## pyrochlore La2Hf2O7 (Fd-3m)
GGA-PBEsol results
ε(0): 27.8
experimental value: La2Hf2O7 (pyrochlore, Fd-3m): static permittivity = 22 (298 K, approximate, 25 nm epitaxial film on Si(001), high frequency, C-V accumulation capacitance)

## Mg₂Ni (C2/m)
OFR2 results
atomic volume: 16.1 Å3/atom
experimental value: Mg2Ni (P6222): volume = 17.25 Å³/atom (diffraction)

## PbBrI (R3̄m), at 1 GPa
LAK results
calculated lowest direct bandgap: 2.492 eV

## GaSb₆P₂As₅ (R3m)
r²SCAN results
calculated energy gap: 0.00 eV